Computed values

- NaAsF₆ (Fm-3m, cubic): PBE Poisson's ratio (Voigt–Reuss–Hill average) 0.358, vL (polycrystal) 3.654 km s⁻¹, aggregate shear-wave velocity VS 1.720 km s⁻¹, Debye temperature (elastic) 223.2 K
- CsCdI₃ (Pm-3m, cubic): BLYP Poisson's ratio (Voigt–Reuss–Hill average) 0.304, vL (polycrystal) 2.344 km s⁻¹, aggregate shear-wave velocity VS 1.244 km s⁻¹, Debye temperature (elastic) 114.0 K
- InB₃N₄ (P-43m, cubic): RPBE+D3 Poisson's ratio (Voigt–Reuss–Hill average) 0.265, empirically estimated Vickers hardness 21.99 GPa, vL (polycrystal) 9.376 km s⁻¹, aggregate shear-wave velocity VS 5.300 km s⁻¹, Debye temperature (elastic) 872.4 K
- LaGe₃ (Pm-3m, cubic): LDA Poisson's ratio (Voigt–Reuss–Hill average) 0.259, vL (polycrystal) 4.518 km s⁻¹, aggregate shear-wave velocity VS 2.575 km s⁻¹, Debye temperature (elastic) 310.6 K
- Cu3Au-type Pt₃Zn: PBEsol Poisson's ratio (Voigt–Reuss–Hill average) 0.350, vL (polycrystal) 4.390 km s⁻¹, aggregate shear-wave velocity VS 2.111 km s⁻¹, Debye temperature (elastic) 289.4 K
- ZrPdSn (F-43m): PBEsol Poisson's ratio (Voigt–Reuss–Hill average) 0.298, vL (polycrystal) 5.067 km s⁻¹, aggregate shear-wave velocity VS 2.717 km s⁻¹, Debye temperature (elastic) 327.7 K
- SnPd₃ (Pm-3m, cubic), at the lattice parameters of CoPd₃: PBEsol Poisson's ratio (Voigt–Reuss–Hill average) 0.351, vL (polycrystal) 6.170 km s⁻¹, aggregate shear-wave velocity VS 2.955 km s⁻¹, Debye temperature (elastic) 413.4 K
- cubic GeTe (Fm-3m, cubic): r2SCAN Poisson's ratio (Voigt–Reuss–Hill average) 0.165, vL (polycrystal) 4.275 km s⁻¹, aggregate shear-wave velocity VS 2.709 km s⁻¹, Debye temperature (elastic) 297.2 K [expt.: GeTe (R3m): Poisson's ratio 0.27 (resonant ultrasound spectroscopy at room temperature), longitudinal speed of sound 3.3 km/s (polycrystal, resonant ultrasound spectroscopy), transverse speed of sound 1.74 km/s (polycrystal, 300 K, resonant ultrasound); GeTe (trigonal, distorted NaCl, R3m): Debye temperature 205 K (calorimetric, 3-D Debye fit to heat capacity, 50 K to room temperature)]
- SnS (Fm-3m, cubic), at the lattice parameters of PbS: PBEsol Poisson's ratio (Voigt–Reuss–Hill average) 0.225, vL (polycrystal) 4.134 km s⁻¹, aggregate shear-wave velocity VS 2.462 km s⁻¹, Debye temperature (elastic) 275.2 K [expt.: unstrained SnS (Pnma): Poisson's ratio 0.37 (ultrasonic pulse echo), longitudinal speed of sound 3715 m/s (ultrasonic pulse echo), transverse speed of sound 1701 m/s (ultrasonic pulse echo); unstrained SnS (phase not stated): Debye temperature 270 K (80 K)]
- RbGeBr3 (Pm-3m), at 2 GPa: PW91 Poisson's ratio (Voigt–Reuss–Hill average) 0.299, vL (polycrystal) 3.508 km s⁻¹, aggregate shear-wave velocity VS 1.880 km s⁻¹, Debye temperature (elastic) 197.2 K
- B1 PbS: PBE Poisson's ratio (Voigt–Reuss–Hill average) 0.260, vL (polycrystal) 3.575 km s⁻¹, aggregate shear-wave velocity VS 2.037 km s⁻¹, Debye temperature (elastic) 224.4 K [expt.: Poisson's ratio 0.28 (rock salt, ultrasonic sound velocity), longitudinal speed of sound 3.75 km/s (298 K), transverse speed of sound 1900 m/s (300 K, ultrasonic pulse-echo), Debye temperature 229 K (rock salt, 300 K)]
- 3C-Ag: optB88-vdW Poisson's ratio (Voigt–Reuss–Hill average) 0.368, vL (polycrystal) 3.543 km s⁻¹, aggregate shear-wave velocity VS 1.621 km s⁻¹, Debye temperature (elastic) 206.6 K [expt.: Poisson's ratio 0.37 (fcc), longitudinal speed of sound 3.6 km/s (isotropic), transverse speed of sound 1.61 km/s (isotropic), Debye temperature 215 K (fcc)]
- L12 PtCu₃: PBE Poisson's ratio (Voigt–Reuss–Hill average) 0.354, vL (polycrystal) 4.396 km s⁻¹, aggregate shear-wave velocity VS 2.087 km s⁻¹, Debye temperature (elastic) 297.5 K
- vacancy-ordered double perovskite Rb2SeBr6 (Fm-3m): PBEsol Poisson's ratio (Voigt–Reuss–Hill average) 0.277, vL (polycrystal) 2.353 km s⁻¹, aggregate shear-wave velocity VS 1.307 km s⁻¹, Debye temperature (elastic) 136.7 K
- skutterudite IrSb₃: PBEsol Poisson's ratio (Voigt–Reuss–Hill average) 0.255, vL (polycrystal) 4.585 km s⁻¹, aggregate shear-wave velocity VS 2.630 km s⁻¹, Debye temperature (elastic) 297.6 K [expt.: longitudinal speed of sound 4675 m/s, or 4.675 km/s (skutterudite, 298 K, ultrasonic), transverse speed of sound 2717 m/s (skutterudite, 298 K, ultrasonic), Debye temperature 303 K (skutterudite)]
- PbTiO₃ (Pm-3m, cubic), at the lattice parameters of PbHfO₃: revTPSS Poisson's ratio (Voigt–Reuss–Hill average) 0.223, vL (polycrystal) 5.102 km s⁻¹, aggregate shear-wave velocity VS 3.046 km s⁻¹, Debye temperature (elastic) 416.7 K [expt.: unstrained PbTiO3 (perovskite, P4mm): Poisson's ratio 0.2 (ceramic, approximate); unstrained PbTiO3 (P4mm): Debye temperature 337 K (polycrystal, calorimetric, specific heat)]
- cubic SrZrO₃ (Pm-3m, cubic): SCAN Poisson's ratio (Voigt–Reuss–Hill average) 0.257, vL (polycrystal) 7.516 km s⁻¹, aggregate shear-wave velocity VS 4.301 km s⁻¹, Debye temperature (elastic) 587.0 K [expt.: SrZrO3 (Pnma): Poisson's ratio 0.25]
- rock-salt GaN (Fm-3m, cubic): PBEsol Poisson's ratio (Voigt–Reuss–Hill average) 0.229, vL (polycrystal) 7.686 km s⁻¹, aggregate shear-wave velocity VS 4.559 km s⁻¹, Debye temperature (elastic) 711.9 K [expt.: GaN (P63mc): Poisson's ratio 0.183 (298 K), longitudinal speed of sound 7.8 km/s (from the single-crystal elastic constants), transverse speed of sound 4.444 km/s (single crystal, average of measured single-crystal elastic constants); GaN (wurtzite, P63mc): Debye temperature 600 K]
- cubic BaZrO₃, input structure in space group R3m: MACE-MPA-0 (machine-learned potential) Poisson's ratio (Voigt–Reuss–Hill average) 0.260, vL (polycrystal) 6.654 km s⁻¹, aggregate shear-wave velocity VS 3.789 km s⁻¹, Debye temperature (elastic) 503.7 K [expt.: Poisson's ratio 0.237 (polycrystal, 96% dense, 298 K), Debye temperature 544 K (from elastic constants, ultrasonic pulse echo)]
- cuprite Cu₂O: r2SCAN Poisson's ratio (Voigt–Reuss–Hill average) 0.472, vL (polycrystal) 4.697 km s⁻¹, aggregate shear-wave velocity VS 1.087 km s⁻¹, Debye temperature (elastic) 158.3 K [expt.: Poisson's ratio 0.455 (Cu2O type, Hill average from single-crystal elastic constants, ultrasonic pulse), longitudinal speed of sound 4.5 km/s (single crystal), Debye temperature 185 K (cuprite, low-temperature limit)]
- hawleyite (CdS): LDA Poisson's ratio (Voigt–Reuss–Hill average) 0.376, vL (polycrystal) 4.361 km s⁻¹, aggregate shear-wave velocity VS 1.946 km s⁻¹, Debye temperature (elastic) 226.6 K [expt.: CdS (P63mc): Poisson's ratio 0.38, Debye temperature 219 K; CdS (hexagonal, point group 6mm, P63mc): longitudinal speed of sound 4500 m/s (single crystal, extensional mode), transverse speed of sound 1800 m/s (single crystal, shear mode)]
- CsH (Pm-3m, cubic): PBE Poisson's ratio (Voigt–Reuss–Hill average) 0.251, vL (polycrystal) 2.490 km s⁻¹, aggregate shear-wave velocity VS 1.436 km s⁻¹, Debye temperature (elastic) 155.9 K
- CuBr (Fm-3m): GFN1-xTB (tight binding) Poisson's ratio (Voigt–Reuss–Hill average) 0.351, vL (polycrystal) 4.054 km s⁻¹, aggregate shear-wave velocity VS 1.940 km s⁻¹, Debye temperature (elastic) 239.6 K [expt.: CuBr (F-43m): longitudinal speed of sound 3.33 km/s (single crystal, low temperature, resonant Brillouin scattering), Debye temperature 207 K (300 K)]
- Li₃SbS₄ (P-43m, cubic): PBE Poisson's ratio (Voigt–Reuss–Hill average) 0.242, vL (polycrystal) 3.016 km s⁻¹, aggregate shear-wave velocity VS 1.760 km s⁻¹, Debye temperature (elastic) 188.4 K